formula & symmetry & system & functional & result & experiment \\
\hline
delafossite PdRhO2 & - & -1% uniaxial strain along [11-20] & HSE06 hybrid DFT & average volume per atom 11.8 Å^3/atom & - \\
ε-Mn4N & - & - & PBEsol+SOC & total magnetic moment per atom 2.32 μB per atom & saturation moment per atom = 0.22 μB \\
Al6In2AgZn & Amm2 & - & DFT (PBEsol) & D(E) averaged from about 0.4 eV below to about 0.4 eV above EF 0.341 states/eV per atom; Hill shear modulus 25.91 GPa; E_VRH 68.94 GPa; frequency of the highest optical mode at Γ in the computed cell 365.6 cm-1; mixing energy relative to ZnInAl3 and AgInAl3 in the Cm structure -1.014 meV per atom; VRH Poisson's ratio 0.331 & - \\
Al2GaP3 & I-4m2 & -2% biaxial strain in the (001) plane & MS-B86bl & average volume per atom 20.4 Å^3/atom & - \\